Within HISS, AuAsTe in C2/c is found to have a mean atomic volume of 26.6 Å^3/atom.
Within PET-MAD-S 1.6 (machine-learned potential), Zr3Ir2RhAl3 in P-62m is found to have a mean atomic volume of 17.2 Å^3/atom.
Hg$_2$Pb$_2$MgTe$_5$ in Imm2 was studied in DFT-r2SCAN, where its calculated smallest valence-to-conduction band gap at the same k-point equals 1.072 eV.
Within mBEEF, CuCNS in P63mc (-1.5% uniaxial strain along [11-20]) (remark: doubtful) is found to have a conduction-band effective mass of 0.87 m0.
Within MACE-MPA-0 (machine-learned potential), UAs in P6$_3$/mmc (starting prototype: wurtzite) is found to have a G$_{Hill}$ of 11.93 GPa, a VRH Young's modulus of 33.83 GPa, a total energy with respect to the Pm$\bar{3}$m structure of 297.9 meV per atom and a Poisson's ratio from the Hill-averaged bulk and shear moduli of 0.417.
Within DFT-r2SCAN, SnBa$_3$O$_4$ in Pmm2 is found to have a theoretical density of 6.266 g/cm^3, an average nearest-neighbour interatomic distance of 2.433 Å, an a-axis lattice constant of 4.109 Å, a unit cell dimension b of 9.635 Å, a lattice parameter c of 3.981 Å and a mean first-shell distance ⟨R⟩ for the O site of 2.688 Å.
ordered CsCd$_{0.5}$Zn$_{0.5}$F$_3$ in Fm$\bar{3}$m was studied in DFT-PBEsol, where its ΔE$_f$ equals -2.48 eV per atom.
L10 FePt in P4/mmm (+3% shear strain between [110] and [001]) was studied in DFT-r2SCAN, where its net spin moment equals 1.77 μB per atom. Experiment gives unstrained FePt (P4/mmm) a net moment of 1.7 μB/atom.
Within DFT (LDA), ZnMg$_2$O$_3$ in I4/mmm (-0.5% (100) biaxial strain) is found to have a mean atomic volume of 9.3 Å^3/atom.
Within SevenNet-0 (machine-learned potential), Ir$_3$Ag$_2$Co$_2$ in Cm (+1.6% (001) biaxial strain) (remark: doubtful: it relaxed to a cell whose proportions differ from the given one's by over 8%) is found to have a strain-induced change in total energy of 1.993 meV per atom and a mean biaxial stress (tension positive) of 1.376 GPa.
Fe3Pt2PdNi6 in Pmm2 was studied in vdW-DF-cx, where its DOS near E$_F$ (about ±0.4 eV) equals 0.920 states/eV per atom, its spin polarization near the Fermi level equals -57.29 % and its highest spin magnetic moment among all atomic sites equals 3.067 Bohr magnetons.
M-carbon (C) was studied in DFT-PBEsol, where its lowest zone-center optical phonon frequency (negative if imaginary) equals 475.4 cm^-1.